Calculated properties

[HSE06 hybrid DFT] trigonal NaLuF4 (sodium lutetium tetrafluoride) (space group P3, no. 143): computed smallest direct band-gap energy Eg,dir = 9.62 eV, ρ_calc = 6.41 g cm⁻³, energy relative to the most stable decomposition products = -29 meV per atom
[HSE06 hybrid DFT] rhombohedral NaGeCl3 (space group R3c, no. 161): computed smallest direct band-gap energy Eg,dir = 3.31 eV
[HSE06 hybrid DFT] LiGaTe2 (space group Pna21): computed smallest direct band-gap energy Eg,dir = 2.64 eV [observed: LiGaTe2 (chalcopyrite, I-42d): band gap 2.31 eV]
[HSE06 hybrid DFT] zinc-blende ZnS: computed smallest direct band-gap energy Eg,dir = 3.38 eV [observed: band gap 3.54 eV (zincblende, 300 K, direct)]
[HSEsol] tetragonal Li4GeSe4 (space group I-42m, no. 121): computed smallest direct band-gap energy Eg,dir = 3.28 eV, ρ_calc = 3.35 g cm⁻³
[r2SCAN+rVV10] InI3 (space group Pmmn): computed smallest direct band-gap energy Eg,dir = 1.78 eV
[HSE06 hybrid DFT] hexagonal LiTaO2 (space group P63/mmc, no. 194): computed smallest direct band-gap energy Eg,dir = 2.71 eV
[HSE06 hybrid DFT] tetragonal Tl2SnTe5 (space group I4/mcm, no. 140): computed smallest direct band-gap energy Eg,dir = 0.44 eV
[HSE06 hybrid DFT] RbInH2 (space group I4/m): computed smallest direct band-gap energy Eg,dir = 2.02 eV
[DFT (PBE)] α-sodium ferrite: computed smallest direct band-gap energy Eg,dir = 0.56 eV
[r2SCAN+U] monoclinic CsTlMo2F6 (space group C2, no. 5): computed smallest direct band-gap energy Eg,dir = 2.95 eV
[r2SCAN+rVV10] rhombohedral Ca2PI (space group R-3m, no. 166): computed smallest direct band-gap energy Eg,dir = 2.18 eV
[HSE06 hybrid DFT] monoclinic Pb2O(SeO4) (space group C2/m, no. 12): computed smallest direct band-gap energy Eg,dir = 4.00 eV
[r2SCAN+U+rVV10] cubic CrTi3O6 (space group Ia-3, no. 206): computed smallest direct band-gap energy Eg,dir = 0.49 eV
[HSE06 hybrid DFT] CuNI (space group Pnnm): computed smallest direct band-gap energy Eg,dir = 2.90 eV
[DFT (PBE)] orthorhombic ordered Rb0.5Li0.5Cl (space group Cmcm, no. 63): computed smallest direct band-gap energy Eg,dir = 5.15 eV
[HSE06 hybrid DFT] rhombohedral SiAsH (space group R-3, no. 148): computed smallest direct band-gap energy Eg,dir = 3.08 eV
[HSE06 hybrid DFT] hexagonal IrTeI (space group P63mc, no. 186): computed smallest direct band-gap energy Eg,dir = 1.82 eV
[HSEsol] primitive mixed CuAu CZGeSe: computed smallest direct band-gap energy Eg,dir = 0.69 eV, ρ_calc = 5.67 g cm⁻³, energy relative to the most stable decomposition products = 18 meV per atom [observed: Cu2ZnGeSe4 (tetragonal): density 5.48 g/cm³; Cu2ZnGeSe4 (I-4): band gap 1.38 eV (powder, diffuse reflectance)]
[r2SCAN+D4] tetragonal Y3Bi4O8Br5 (space group P4mm, no. 99): computed smallest direct band-gap energy Eg,dir = 1.16 eV
[HSE06 hybrid DFT] rhombohedral Mg2AlCr3O8 (space group R-3m, no. 166): computed smallest direct band-gap energy Eg,dir = 4.95 eV, ρ_calc = 4.23 g cm⁻³
[r2SCAN meta-GGA] tetragonal Li2MnF6 (lithium hexafluoromanganate(IV)) (space group I41/amd, no. 141): computed smallest direct band-gap energy Eg,dir = 3.72 eV
[r2SCAN meta-GGA] Ag2MnSnTe4 (space group I-42m): computed smallest direct band-gap energy Eg,dir = 0.32 eV
[r2SCAN+rVV10] rhombohedral TiVO3 (space group R3c, no. 161): computed smallest direct band-gap energy Eg,dir = 0.84 eV